When rutile magnesium fluoride in P42/mnm, #136 is calculated with HSE06, the calculated band gap E_g is 9.40 eV. In the lab, MgF2 (P42/mnm) shows a band gap of 12.4 eV (reflectance).